Calculated properties

According to PBE, NaCl-type ScSb has a volume of 25.5 Å³ per atom. Experimentally, it has a volume of 25.05 Å³/atom (diffraction).
According to LDA, CsNaS (space group P4/nmm) has a volume of 27.6 Å³ per atom. In the lab, it shows a volume of 30.43 Å³/atom (diffraction).
At the PET-OMAD-S (machine-learned potential) level, Mg$_{4}$AgAu$_{3}$ (space group No. 229) shows a volume of 17.3 Å³ per atom.
According to PBEsol, Co$_{2}$IrAl$_{3}$ (space group No. 164) has a volume of 12.1 Å³ per atom.
At the PBEsol level, HfBe$_{7}$ (space group No. 187) shows a volume of 10.5 Å³ per atom.
At the EAM (force field) level, α-Zr (space group P63/mmc) shows a volume of 23.2 Å³ per atom. Measurements on Zr (P63/mmc) find a volume of 23.28 Å³/atom (diffraction).
According to rSCAN, sphalerite ZnSe (uniaxial strain ∥ [001]: -1%) has a volume of 22.6 Å³ per atom. When unstrained ZnSe (F-43m) is measured, the volume is 22.55 Å³/atom (diffraction).
At the PBEsol level, wurtzite InN ((0001) plane strained biaxially by +3%) shows a volume of 15.9 Å³ per atom. As measured, unstrained InN (P63mc) has a volume of 15.39 Å³/atom (diffraction).
At the PBEsol level, Al$_{4}$NAs$_{3}$ (space group No. 121) shows a volume of 18.9 Å³ per atom.
At the PBEsol level, Tl (space group No. 229) shows a volume of 28.6 Å³ per atom. Experiment gives Tl (Im-3m) a volume of 29.25 Å³/atom (diffraction).
At the MACE-MPA-0 (machine-learned potential) level, Ag (space group No. 225) (P = 5 GPa) shows a volume of 17.1 Å³ per atom. When Ag (Fm-3m) at ambient pressure is measured, the volume is 16.87 Å³/atom (diffraction).
At the PET-OMat-S (machine-learned potential) level, CdInAlO$_{4}$ (space group No. 160) shows a volume of 12.7 Å³ per atom.
According to PBE, WC-type NbN (space group No. 187) (P = 4.5 GPa) has a volume of 10.8 Å³ per atom. As measured, NbN (P-6m2) at ambient pressure has a volume of 10.44 Å³/atom (diffraction).
At the PBE level, Ir$_{3}$Sn$_{2}$S$_{2}$ (space group No. 166) shows a volume of 18.5 Å³ per atom.
According to PBEsol, InAl2N2As (space group I-4m2) has a volume of 15.6 Å³ per atom.
According to r2SCAN, A15 V$_{3}$Si (P = 9 GPa) has a volume of 12.3 Å³ per atom. Measurements on V3Si (Pm-3n) at ambient pressure find a volume of 13.24 Å³/atom (diffraction).